- La1 Na1 O6 Ru1 Ta1 (#216): GGA-PBEsol energy of formation -2.43 eV/atom
- B3 N4 Sb1 (#25): LDA (remark: doubtful: it includes the strain energy of another functional's geometry) energy of formation -0.18 eV/atom
- Bi1 Cl4 Cu1 (#65): GGA-PBE energy of formation -0.77 eV/atom
- KNbO3 (Pm-3m): LAK energy of formation -2.76 eV/atom; vs measured: KNbO3 (orthorhombic perovskite, Amm2): formation enthalpy -1336 kJ/mol (powder, 298 K, oxide melt solution calorimetry with thermochemical cycle)
- Hf1 Mo2 S8 W1 (#187): LDA (remark: doubtful: it includes the strain energy of another functional's geometry) energy of formation -1.12 eV/atom
- SrCuMnAs2 (I-4m2): optB88-vdW (remark: doubtful: it includes the strain energy of another functional's geometry) energy of formation -0.57 eV/atom
- ZrTiO4 (P-3m1): LAK (remark: doubtful: it includes the strain energy of another functional's geometry) energy of formation -3.30 eV/atom; vs measured: ZrTiO4 (Pbcn): formation enthalpy -2024.1 kJ/mol (298 K)
- Ni1 Pd1 Si1 (#216): GGA-PBE energy of formation -0.17 eV/atom
- FeAs2P2 (C2/c): GGA-PBE energy of formation -0.13 eV/atom
- S1 Se2 Sn3 (#71): GGA-PBEsol (remark: doubtful: it includes the strain energy of another functional's geometry) energy of formation -0.44 eV/atom
- Co1 Sb2 Sn1 (#160): LDA energy of formation 0.34 eV/atom
- Co9 Nb1 Ti1 V1 (#99): MACE-MPA-0 (machine-learned potential) energy of formation -0.20 eV/atom